Q: What does MACE-MPA-0 (machine-learned potential) give for tetragonal FeCoPt [I4mm, #107]?
A: The bulk modulus is 197 GPa.

Experimentally, Ni (Fm-3m) has a volume of 10.94 Å³/atom (diffraction).
Task: estimate the PBEsol result for hcp Ni.
Answer: volume 10.4 Å³/atom

Q: What does Stillinger-Weber (force field) give for tetragonal ordered Hg₀.₅Zn₀.₅Te [P4̄m2, #115] (biaxially strained by -3% in the (110) plane)?
A: The volume is 30.2 Å³/atom.

Q: What does vdW-DF-cx give for rhombohedral ordered Sc₀.₅Al₀.₅N [R3̄m, #166] (biaxially strained by -1% in the (112̄0) plane)?
A: The hole mass (harmonic mean over directions) is 0.493 m_e, the energy relative to the unstrained cell is 3.355 meV/atom and the mean in-plane stress, positive in tension is -5.545 GPa.

Q: What does PBEsol give for trigonal Al₃As₂Sb [P3m1, #156] (+1.5% shear, axes [112̄0] and [11̄00])?
A: The hole mass (harmonic mean over directions) is 0.230 m_e, the energy relative to the unstrained cell is 0.670 meV/atom and the shear stress is 0.572 GPa.

Q: What does HSE06 give for rhombohedral ordered Mg₀.₅Zn₀.₅SiO₃ [R3, #146] (-3.6% strain along the [112̄0] axis, no transverse cell relaxation)?
A: The calculated smallest direct gap is 7.093 eV.

Task: estimate the PET-MAD-S 1.6 (machine-learned potential) result for Cd2SnMgO4 [P4mm] (at 5 GPa).
Answer: volume 13.4 Å³/atom

Task: estimate the PBEsol result for trigonal Ga₃Al₃P₅As [P3m1, #156].
Answer: volume 20.7 Å³/atom

Q: What does SevenNet-l3i5 (machine-learned potential) give for La2TiRuO6 [P4/mmm]?
A: The shear modulus (Hill average) is 38.66 GPa, the Young's modulus (Hill average) is 108.7 GPa, the elastic constant C11 is 244.2 GPa, the elastic constant C12 is 198.6 GPa, the elastic constant C13 is 140.9 GPa and the elastic constant C33 is 271.3 GPa.

In experiments on unstrained MnBi2Te4 (R-3m), the volume is 31.69 Å³/atom (diffraction).
Task: estimate the rev-vdW-DF2 result for rhombohedral MnBi₂Te₄ [R3̄m, #166] (biaxially strained by -1.5% in the (0001) plane).
Answer: volume 31.1 Å³/atom

Task: estimate the PET-OMAD-S (machine-learned potential) result for wurtzite GaN [P63mc] (+3.6% shear strain between [0001] and [11-20]).
Answer: energy relative to the unstrained cell 4.033 meV/atom and shear stress 3.105 GPa

Task: estimate the AM05 result for monoclinic PbSi₇ [Cm, #8] (remark: doubtful: it includes the strain energy of another functional's geometry).
Answer: formation energy 0.19 eV/atom

Q: What does SevenNet-l3i5 (machine-learned potential) give for tetragonal HfSn₃Se₈ [I4̄2m, #121]?
A: The volume is 26.2 Å³/atom.

Q: What does PBEsol give for orthorhombic ordered Hf₀.₅Ti₀.₅Si [Pmc2₁, #26] (-2% [010] uniaxial strain)?
A: The lattice constant a is 3.710 Å, the lattice constant b is 5.004 Å, the lattice constant c is 6.726 Å, the density is 7.515 g/cm³, the mean distance to the nearest neighbour is 2.505 Å and the shortest distance from Ti to its first shell of neighbours is 2.609 Å.

Measurements on unstrained GeS2 (amorphous) find an optical gap of 3.07 eV.
Task: estimate the r²SCAN result for tetragonal GeS₂ [I4̄2d, #122] (-1.5% biaxial strain parallel to (110), zero out-of-plane strain).
Answer: calculated band gap 2.65 eV

Q: What does r²SCAN give for orthorhombic SrCaSi [Pnma, #62] (biaxially strained by -1% in the (001) plane)?
A: The electron effective mass is 0.23 m_e.